First-principles data

ordered In0.25Ga0.75Sb0.75As0.25 (Pmm2, No. 25), -0.75% strain applied along the [100] axis | DFT-PBEsol | volume 28 A^3/atom
β1-Cu3Al (Fm-3m, No. 225) | MS-PBEl | volume 12 A^3/atom
YRh2PtB (P4/mmm, No. 123) | PBEsol+U | volume 15 A^3/atom
Cu2ZnSnS2Se2 (C2, No. 5) | DFT-PBEsol | volume 21 A^3/atom
BaPdO3 (P6_3mc, No. 186), -1.2% strain applied along the [11-20] axis | BLYP | volume 16 A^3/atom
MgInAl (Imma, No. 74) | DFT-PBEsol | volume 22 A^3/atom
Sr3CaRuN4 (P1) | DFT-HSE06 | volume 18 A^3/atom
wurtzite ZnO (P63mc), -0.8% biaxial strain in the (11-20) plane | DFT-PBEsol | volume 12 A^3/atom [experimental value: unstrained ZnO (P63mc): volume 11.90 Å³/atom (293 K, diffraction)]
high-temperature Ru2Ge3, at 12 GPa | DFT-PBEsol | volume 14 A^3/atom [experimental value: Ru2Ge3 (P-4c2) at ambient pressure: volume 14.76 Å³/atom (diffraction)]
IrCo2GeSi2 (P4mm, No. 99) | DFT-HSE06 | volume 12 A^3/atom
YScNb2O8 (I-4, No. 82) | DFT-r2SCAN | volume 12 A^3/atom
NaClF (I4/mmm) | BLYP | volume 19 A^3/atom
ScTi2TaO8 (I-4m2) | DFT-PBEsol | volume 12 A^3/atom
MgCd2O3 (Immm) | WC | volume 12 A^3/atom
Cs2AuAs (Cmcm, No. 63) | MACE-MPA-0 (machine-learned potential) (remark: doubtful: it relaxed to a cell whose proportions differ from the given one's by over 8%) | volume 39 A^3/atom
La4O4TeS (Cmmm), -0.8% biaxial strain in the (100) plane | DFT-r2SCAN | volume 21 A^3/atom
Nb4RuMo3 (P4/mmm, No. 123) | r2SCAN+SOC | volume 16 A^3/atom
BeCdGe2P4 (I-4, No. 82) | DFT-r2SCAN | volume 20 A^3/atom
ZrTeS4 (P2/m, No. 10) | HSE06+D3(BJ) | volume 22 A^3/atom
Nb6NiGa (Pm-3, No. 200) | DFT-PBEsol | volume 16 A^3/atom
Ti5Al2 (C2/m, No. 12), at 6 GPa | DFT-r2SCAN | volume 16 A^3/atom
Ni3Zn3Al (R-3m, No. 166) | DFT-HSE06 | volume 13 A^3/atom
BaCuAlSi2 (I-4m2, No. 119), +1.6% strain applied along the [001] axis | DFT (LDA) | volume 19 A^3/atom
ordered Hf0.5Ti1.5Zn (P4mm, No. 99) | DFT-PBEsol | volume 17 A^3/atom
Zn3SnSeTe3 (P4/mmm, No. 123) | HSEsol | volume 24 A^3/atom
InGa3P2As2 (R3m) | GFN1-xTB (tight binding) | volume 24 A^3/atom
SrH2 (Fm-3m) | DFT (LDA) | volume 16 A^3/atom [experimental value: SrH2 (Pnma): volume 14.93 Å³/atom (293 K, diffraction)]
AlCu (P6/mmm, No. 191), +1.2% strain applied along the [1-100] axis | DFT-HSE06 | volume 15 A^3/atom [experimental value: unstrained AlCu (C2/m): volume 14.03 Å³/atom (diffraction)]
Cd2AuAg6Zn3 (C2/m) | PET-OMat-S (machine-learned potential) | volume 18 A^3/atom
WNbCSn (P-6m2, No. 187) | DFT-PBEsol | volume 15 A^3/atom
Cu2ZrTe3 (C2/m, No. 12) | DFT-r2SCAN | volume 25 A^3/atom
ordered Zn0.25Hg0.75S0.25Se0.25Te0.5 (Cm, No. 8) | DFT-r2SCAN | volume 30 A^3/atom